Within HSE12s+SOC, SnPt6Ti [P4/mmm] is found to have a density of states within about 0.2 eV of the Fermi energy of 0.223 states/eV per atom.

MoTa8 [I4/mmm] was studied in HSE, where its volume equals 17.8 Å3/atom.

Within HSE, ZnHgCu3 [C2/c] is found to have an E_form of 0.00 eV atom⁻¹.

Within GGA-PBEsol, AlIn2Mn5 [I4/mmm] is found to have a crystal density of 7.978 g cm⁻³, an average distance from each atom to its closest neighbor of 2.578 Å, an a of 3.956 Å, a c-axis length of 14.13 Å and a ⟨d⟩ from the In site to its 12 NNs of 2.806 Å.

Within r²SCAN, W2TaCN2 [P3m1] is found to have an E_form of -0.52 eV atom⁻¹.

Within BEEF-vdW, Na3VTe4 [R3m] is found to have a volume of 31.4 Å3/atom.

Within HSE, PdK2H6 [Fm-3m] is found to have a calculated E_g^dir of 4.590 eV, a shear modulus (VRH average) of 9.14 GPa, a Young's modulus E in the Hill approximation of 23.04 GPa, a C11 of 28.13 GPa, a C12 of 10.01 GPa and a C44 of 9.19 GPa.

Within GGA-PBEsol, PdCdIn4 [P4/mmm] is found to have a volume of 23.8 Å3/atom.

C4H16Cl4FeN2 [P21/c] (at 1 GPa) was studied in r²SCAN+rVV10, where its volume equals 10.3 Å3/atom. Measurements on C4H16Cl4FeN2 (P21/c) at ambient pressure find a volume of 11.92 Å³/atom (173 K, diffraction).

Within GW (G0W0 from PBE), AlGaScN3 [P3m1] (+3.6% shear strain between [0001] and [11-20]) is found to have a calculated bandgap of 2.43 eV.

manganese aluminum (MnAl) [Pm-3m] (+1.5% uniaxial strain along [111]) was studied in GGA-PBEsol, where its net spin moment equals 0.93 μB per atom.

Within optB86b-vdW, AlCo3Nb2 [P4/mmm] (+3% biaxial strain in the (110) plane) is found to have a density of states within about 0.2 eV of the Fermi energy of 0.900 states/eV per atom.

La6UO12 [R-3] was studied in GGA-PBEsol, where its E_form equals -3.51 eV atom⁻¹.

Within PET-MAD-S 1.6 (machine-learned potential), Ag2CaS2 [P-3m1] (remark: without LO-TO splitting) is found to have a top zone-centre optical mode of 246 cm-1.

Pb3Te2Br2 [C2/m] was studied in TASK, where its calculated bandgap equals 2.15 eV.

CaLa2MnO6 [R-3] was studied in DD-RSH-CAM, where its maximum local spin moment equals 2.962 μB.

Within HSE, ScSiNO2 [Imma] is found to have a calculated bandgap of 2.89 eV.

TiMnScSi2 [C2/m] was studied in r²SCAN, where its density of states within about 0.2 eV of the Fermi energy equals 0.721 states/eV per atom.

Within MACE-MPA-0 (machine-learned potential), Ir2PtGe4 [R-3m] is found to have an E_form of -0.32 eV atom⁻¹.

Cr2Ta3 [I4/mmm] (+2.4% biaxial strain in the (001) plane) was studied in r²SCAN, where its volume equals 15.8 Å3/atom.

C16F8I2 [P21/c] (at 4 GPa) was studied in r²SCAN+D3(BJ), where its orientationally averaged effective hole mass (harmonic average) equals 2.015 m_e.

Within RS-DDH+SOC, ZrHf2SiC4 [P3m1] (P3m1 order with 10% unlike pairs) is found to have a calculated bandgap of 1.54 eV.

Cu4TaHf3 [P4/mmm] was studied in GGA-PBEsol, where its a equals 3.177 Å, its c-axis length equals 12.55 Å, its crystal density equals 12.72 g cm⁻³ and its average distance from each atom to its closest neighbor equals 2.727 Å.

Within r²SCAN, Nb3GaN [Cmcm] (+1.6% biaxial strain in the (001) plane) is found to have a longest Nb bond length in the first coordination shell of 2.235 Å and a strain component in the direction normal to (001) of -1.136 %.

LaYAl2O6 [Imm2] (at 3 GPa) was studied in vdW-DF-cx (remark: doubtful), where its orientationally averaged effective hole mass (harmonic average) equals 1.044 m_e.

Within sX-LDA, Ga2Se2S [R3m] (remark: doubtful: the cells may differ in a second way, such as a distortion that only some of them made, so their differences needn't come from the stated change) is found to have a calculated bandgap of 1.53 eV.

Rb2PbBr2I2 [I4/mmm] was studied in HSE, where its volume equals 46.8 Å3/atom.

Within rVV10, C6H6N2OS2 [P21] is found to have an orientationally averaged effective hole mass (harmonic average) of 3.911 m_e.

Within PET-OMat-S (machine-learned potential), IrC6N6H3 [P-31m] is found to have an E_form of 0.13 eV atom⁻¹.

ordered Sr0.5Ca0.5CrO4 [I-4m2] was studied in WC (remark: doubtful: it includes the strain energy of another functional's geometry), where its E_form equals -2.42 eV atom⁻¹.

ordered TiV2Mo0.5W0.5Ge2 [Cm] (on the lattice of Ti2V4MoWSi4) was studied in GGA-PBEsol, where its calculated bandgap equals 0.00 eV.

Within evGW0@r²SCAN, GeCl3 [R-3] (at 1 GPa) is found to have a calculated bandgap of 6.93 eV.